Crystal & Symmetry & Case & Functional & Remark & Average volume per atom [Å³/atom] & measured \\
\hline
MoAs & I41md & - & DFT (r2SCAN) & - & 16.2 & - \\
cesium tantalum selenide CsTaSe₃ & P6₃mc & - & DFT (r2SCAN) & - & 31.6 & - \\
TiO2 & P3121 & +0.75% uniaxial strain along [0001] & DFT (PBE) & - & 20.1 & unstrained TiO2 (P42/mnm): volume = 10.38 Å³/atom (diffraction) \\
rhombohedral BaTiO₃ & - & under uniaxial strain of -1.5% in the [0001] direction & rigid-ion Morse (force field) & doubtful & 12.7 & unstrained BaTiO3 (R3m): volume = 12.84 Å³/atom (diffraction) \\
tetragonal SrTiO₃ & I4/mcm & under uniaxial strain of -1.5% in the [001] direction & PET-OMat-S (machine-learned potential) & - & 12.2 & unstrained SrTiO3 (I4/mcm): volume = 11.84 Å³/atom (diffraction) \\
cesium gold selenide CsAuSe & Cmcm & under uniaxial strain of +1.2% in the [100] direction & r2SCAN+D3(BJ) & - & 35.9 & unstrained CsAuSe (Cmcm): volume = 35.34 Å³/atom (diffraction) \\
BaCuO2 & Pmma & - & DFT (PBEsol) & doubtful & 15.4 & - \\
lead zirconium niobium oxide Pb₂ZrNbO₆ & P4/mmm & - & DFT (PBEsol) & - & 13.7 & - \\
ZrSi₅C₆ & P31m & - & WC & - & 11.2 & - \\
ordered Hf₀.₅Zr₀.₅SiO₄ & I4̄m2 & biaxial ε∥ = -1%, (110) plane & DFT (PBEsol) & - & 10.7 & - \\
barium zirconium titanium oxide Ba₃ZrTi₂O₉ & Cmmm & under uniaxial strain of -1.6% in the [100] direction & PET-OMAD-S (machine-learned potential) & - & 13.1 & - \\
B1 VC & - & - & DFT (PBE) & - & 9.0 & volume = 9.14 Å³/atom (diffraction) \\